Bi3GaO6 (bismuth gallium oxide) (Cmc21)
functional: DFT (r2SCAN)
net moment: 0.0 μB/atom

TiNbC2 (titanium niobium carbide) (R-3m), pair: Nb Ti
functional: a learned potential
cost of the cheapest exchange of two atoms by a learned potential, in cells that it relaxed and DFT didn't: 0.00 eV
height of the lowest other order in the smallest cells, or in any if it lies clearly below the crystal, by a learned potential, in cells that it relaxed and DFT didn't: -5 meV per atom

Cs8Cu16PtV7Se32 (P1)
functional: r2SCAN+rVV10
remark: the magnetic order is undecided
net moment: 0.0 μB/atom

Pt3Bi4Te2 (P31m), (10-10) surface
functional: RPA, on RPBE's structures
adsorption energy of CO in the RPA: -0.81 eV

Sc16Ge15MoO56 (R-3m)
functional: DFT (r2SCAN)
density: 5.20 g/cm³
energy above competing phases: 17 meV/atom
cohesive energy: 6.03 eV/atom

Hf3TaAl2C2 (P3m1)
functional: r2SCAN+rVV10
shear modulus: 121 GPa
Young's modulus: 291 GPa

A15 Nb3Al (Pm-3n)
functional: DFT (r2SCAN)
shear modulus: 34 GPa
Young's modulus: 95 GPa

Sr4SnO6 (strontium tin oxide) (R-3c), pH: 7
functional: a Pourbaix diagram (r2SCAN, with tabulated energies of ions and oxides)
driving force to decompose in water at pH 7 and 1.23 V: 0.66 eV per atom
share of its atoms other than O and H that dissolve or leave as gas at pH 7 and 1.23 V: 80 %
volume of the solids with oxygen that it turns into at pH 7 and 1.23 V, over its own: 0.2

Mg4Pd5Sb4 (magnesium palladium antimonide) (R3m)
functional: r2SCAN+rVV10
net moment: 0.0 μB/atom

intermetallic W5Pt3 (Cmmm), (221) slab
functional: RPBE
remark: on (221), nearest to W
barrier to splitting gaseous N2 in RPBE: 0.03 eV

Cs2Ag2ZrTe4 (cesium silver zirconium telluride) (C222)
functional: hybrid DFT (HSE06)
calculated least direct gap: 2.32 eV
calculated band gap with spin-orbit coupling: 1.95 eV

HoRh4Si2 (Pnma), (410) surface
functional: DFT (r2SCAN)
adsorption energy of whole N2 in r2SCAN: -1.00 eV

LiSrMgGaS4 (I-4)
functional: DFT (r2SCAN)
density: 3.05 g/cm³
energy above competing phases: 42 meV/atom
cohesive energy: 4.05 eV/atom

Ag2MgSiTe4 (I-4)
functional: r2SCAN+rVV10
bulk modulus: 46 GPa

Sc2Co3Ir (P63/mmc)
functional: DFT (r2SCAN)
net moment: 0.0 μB/atom

Li4Ni3Ti3Sb2O16 (Cm)
functional: r2SCAN+U
shear modulus: 72 GPa
Young's modulus: 185 GPa

AlS (aluminum sulfide) (R3m)
functional: DFT (r2SCAN)
net moment: 0.0 μB/atom

intermetallic PtZnGa (Pnma)
functional: MS2
net moment: 0.0 μB/atom

PdTiTe2 (palladium titanium telluride) (P-3m1)
functional: r2SCAN+rVV10
remark: the magnetic order is undecided
net moment: 0.0 μB/atom

Mn2CoB2 (P4/mbm)
functional: DFT (r2SCAN)
net moment: 1.4 μB/atom

CaRh3Si2 (calcium rhodium silicide) (Imma), (001) slab
functional: DFT (r2SCAN)
surface energy: 1.9 J/m2

Cs2TeO4 (Pnma), (101) surface
functional: r2SCAN+rVV10
surface energy: 0.3 J/m2

SrZnAsF (P4/nmm)
functional: DD-RSH-CAM with spin-orbit coupling
calculated band gap: 1.9 eV

Hf3TaFe8 (P3m1)
functional: DFT (r2SCAN)
bulk modulus: 157 GPa
measured: Hf3TaFe8 (alloy, P63/mmc): bulk modulus 247 GPa (synchrotron X-ray diffraction to 10 GPa)

intermetallic Pb5Bi4 (C2/m)
functional: r2SCAN+rVV10
density: 11.08 g/cm³
energy above competing phases: 61 meV/atom
cohesive energy: 2.79 eV/atom
states at Fermi level: 0.51 per eV per atom

RbTaB2O6 (Pmn21)
functional: HSE06+D3
energy of formation: -2.7 eV/atom

CaGa2S4 (Cccm)
functional: DFT (r2SCAN)
volume: 22 Å³/atom
measured: CaGa2S4 (P21/c): volume 22.55 Å³/atom (270 K, diffraction)

intermetallic GdAuGa2 (Cmcm), neutral Au monovacancy, Au-rich chemical potentials
functional: DFT (r2SCAN)
defect formation energy: 1.9 eV

Mg8GaSn7As16 (magnesium gallium tin arsenide) (I-4)
functional: HSEsol
calculated band gap: 0.0 eV

Ti16MnC8As7 (P-6m2)
functional: DFT (PBEsol)
energy of formation: -0.9 eV/atom

Ni5Si2 (Cccm)
functional: DFT (r2SCAN)
energy of formation: -0.4 eV/atom
measured: Ni5Si2 (P321): formation enthalpy -302 kJ/mol (298 K)

SrPt2As2 (strontium platinum arsenide) (P21/c), (010) slab
functional: r2SCAN+rVV10
work function: 4.0 eV